First-principles data

When LiInO2 in P63/mmc is calculated with GW (G₀W₀@PBEsol), the calculated band gap is 3.24 eV. When LiInO2 (tetragonal, I41/amd) is measured, the band gap is 4.0 eV (powder, UV-vis diffuse reflectance).

We ran CHGNet 0.3.0 (machine-learned potential) on hcp Cd in P63/mmc (-3% biaxial strain in the (10-10) plane) and found that its volume is 22.5 Å³ per atom. Experiment gives unstrained Cd (P63/mmc) a volume of 21.59 Å³/atom (diffraction).

We ran AM05 on GeSi9C4 in Cm (+1.5% biaxial strain in the (100) plane) and found that its density of states within about 0.4 eV of the Fermi level is 0.098 states/eV per atom.

When WCl6 in Im-3m (+1% biaxial strain in the (001) plane, other dimensions held) is calculated with DFT-LDA, the calculated band gap is 1.72 eV.

We ran mBJ on Al2B2N3As in Pmm2 (at 2 GPa) and found that its hole mass (harmonic mean over directions) is 1.543 m_e.

When ScInN₂ in No. 166 is calculated with r2SCAN0, the calculated band gap is 4.17 eV.

We ran rev-vdW-DF2 on LuSBr in No. 59 and found that its density is 5.784 g/cm³, its mean distance to the nearest neighbour is 2.683 Å, its lattice constant a is 3.922 Å, its lattice constant b is 5.257 Å, its lattice constant c is 7.990 Å and its mean distance from the Lu site to its 6 nearest neighbours is 2.691 Å. In experiments on it, the density is 5.67 g/cm³ (FeOCl type, X-ray density).

When rock-salt caesium fluoride in No. 225 ((001) biaxial strain, ε = +3%) is calculated with MACE-MPA-0 (machine-learned potential), the volume is 29.4 Å³ per atom. Experimentally, unstrained CsF (Fm-3m) has a volume of 27.11 Å³/atom (diffraction).

When Mg4ZnO5 in R-3m is calculated with DFT (PBEsol), the formation energy is -2.54 eV per atom.

When double perovskite Cs₂CuBiCl₆ is calculated with DFT (PBEsol), the volume is 27.8 Å³ per atom.

When gallium monoarsenide (GaAs) (+1% uniaxial deformation along [111]) is calculated with bond-order (force field) (remark: without LO-TO splitting), the highest zone-center phonon frequency is 304 cm⁻¹. In the lab, unstrained GaAs (F-43m) shows a highest zone-centre phonon of 269 cm⁻¹ (far-infrared ellipsometry).

When ScTaO4 in C2/c is calculated with MACE-MPA-0+D3(BJ) (machine-learned potential), the formation energy is -3.36 eV per atom.

When InGa₅Se₆ in No. 8 is calculated with PET-MAD-S 1.6+D3(BJ) (machine-learned potential), the formation energy is -0.68 eV per atom.

When GeSi₃ in No. 10 (+2.4% equibiaxial strain in (001), other strain components zero) is calculated with GFN1-xTB (tight binding), the energy relative to the unstrained cell is 14.35 meV/atom and the mean in-plane stress, positive in tension is 3.922 GPa.

We ran PET-OMat-S (machine-learned potential) on RbZrBr₃ in No. 194 and found that its elastic constant C44 is 4.43 GPa.

When Al₃PAs₂ in No. 156 (with the lattice vectors of Ga₃PAs₂) is calculated with PW91, the calculated smallest direct gap is 2.238 eV.